Computed values

| compound | symmetry | case | method | remark | result | measured |
|---|---|---|---|---|---|---|
| AlGa₃O₆ | R3, No. 146 | +2% equibiaxial strain in (0001), other strain components zero | HSE06@PBE | - | calculated minimum direct band gap 4.283 eV | Al0.5Ga1.5O3 (alloy, monoclinic beta, C2/m): band gap 5.15 eV (film, XPS energy loss onset) |
| Zr2CuAuIn | Cmmm | - | AM05 | - | volume per atom 19 Å³ per atom | - |
| Sn₃S₅Se | P3m1, No. 156 | at 1.5 GPa | PBE+D3(BJ) | - | calculated minimum direct band gap 1.217 eV | - |
| Mo2SeS3 | - | sheet, +0.8% biaxial strain in its plane | GGA-PBE | - | harmonic mean of the directional hole effective masses 2.850 m_e; E(ε) − E(0) 1.634 meV per atom; avg. in-plane σ2D (tension > 0) 1.214 N/m | - |
| NiAg₂ | I4/mmm, No. 139 | - | DFT-LDA | doubtful | near-Fermi-level density of states (DOS, window half-width ≈ 0.2 eV) 0.630 states/eV per atom | - |
| CaSc₂HfO₆ | P4/mmm, No. 123 | - | GGA-PBE | - | volume per atom 13 Å³ per atom | - |
| LiNiAl2 | Fm-3m | at 8 GPa | MS2 | - | near-Fermi-level density of states (DOS, window half-width ≈ 0.2 eV) 0.236 states/eV per atom; mean carrier speed at the Fermi energy 9.536 10⁵ m/s | - |
| Li₇NbO₆ | R3, No. 146 | +2% biaxial strain parallel to (101̄0) | PET-OMAD-S (machine-learned potential) | - | E(ε) − E(0) 4.055 meV per atom; ⟨σ∥⟩ (tension positive) 3.455 GPa | - |
| indium | I4̄3d, No. 220 | -1% biaxial strain parallel to (001) | GGA-PBEsol | - | E(ε) − E(0) 1.362 meV per atom; ⟨σ∥⟩ (tension positive) -0.573 GPa | - |
| Au₂AgSb | P6̄m2, No. 187 | - | GGA-PBEsol | - | calculated energy gap 0.0 eV | - |
| CoNiMo₂O₈ | C2/m, No. 12 | - | r²SCAN | - | calculated gap between occupied and unoccupied bands at the sampled k-points (may overestimate the band gap, reported as 0 below 0.1 eV) 1.21 eV | - |
| ZrSSe | - | sheet | WC | - | E_vac − E_CBM 5.2 eV | - |
| BaPbZr2O6 | I4mm | +1% uniaxial strain along [100], other dimensions held | GGA-PBEsol | - | mean NN distance 2.189 angstrom; smallest first-neighbour distance of barium 2.873 angstrom; d_max from Ba to its first coordination shell 3.079 angstrom | - |
| cubic SrSnO3 | Pm-3m | - | GW (G0W0@PBE) | - | calculated energy gap 3.0 eV | SrSnO3 (orthorhombic perovskite, Pnma): band gap 4.27 eV (indirect) |
| AuMgPt4 | P-6 | - | GGA-PBE | - | near-Fermi-level density of states (DOS, window half-width ≈ 0.2 eV) 0.658 states/eV per atom | - |
| CsNiHfF₇ | Cmcm, No. 63 | - | PBE+U | - | largest atomic spin magnetic moment 1.860 Bohr magnetons | - |
| Ir₅Sn₇ | I4mm, No. 107 | -1.5% uniaxial strain parallel to [001] | MACE-MPA-0 (machine-learned potential) | - | E(ε) − E(0) 2.128 meV per atom; uniaxial stress (tension positive) -2.220 GPa | - |
| SnGe₃SSe₃ | R3m, No. 160 | - | SevenNet-0 (machine-learned potential) | doubtful: it relaxed to a cell whose proportions differ from the given one's by over 8% | volume per atom 26 Å³ per atom | - |
| Ag₂Nb₂O₃Se₃ | R3, No. 146 | at 4 GPa | GGA-PBE | - | a-axis lattice constant 6.225 angstrom; cell parameter along the c axis 15.45 angstrom; crystal density 6.596 g cm⁻³; mean NN distance 2.246 angstrom; smallest first-neighbour distance of niobium 1.943 angstrom; d_max from Nb to its first coordination shell 1.949 angstrom | - |
| B2 TiPt | Pm-3m | - | PET-OMAD-S (machine-learned potential) | - | volume per atom 15 Å³ per atom | volume 16.26 Å³/atom (diffraction) |
| Ni₃Fe | R3̄m, No. 166 | +2% uniaxial strain parallel to [112̄0] | GGA-PBEsol | - | cell parameter along the c axis 24.12 angstrom; crystal density 9.060 g cm⁻³; mean NN distance 2.454 angstrom; smallest first-neighbour distance of iron 2.454 angstrom; d_max from Fe to its first coordination shell 2.507 angstrom; strain averaged over the two transverse directions -0.599 % | - |
| Ba2CaNb3O9 | Cmmm | - | GGA-PBE | - | near-Fermi-level density of states (DOS, window half-width ≈ 0.4 eV) 0.235 states/eV per atom | - |
| chromium niobate | I4̄m2, No. 119 | +1% biaxial strain parallel to (110) | r²SCAN | - | magnetic moment 0.5 Bohr magnetons per atom | - |
| BaPbHf₂O₆ | P4/mmm, No. 123 | -3% equibiaxial strain in (001), other strain components zero | MS2 | - | calculated energy gap 3.8 eV | - |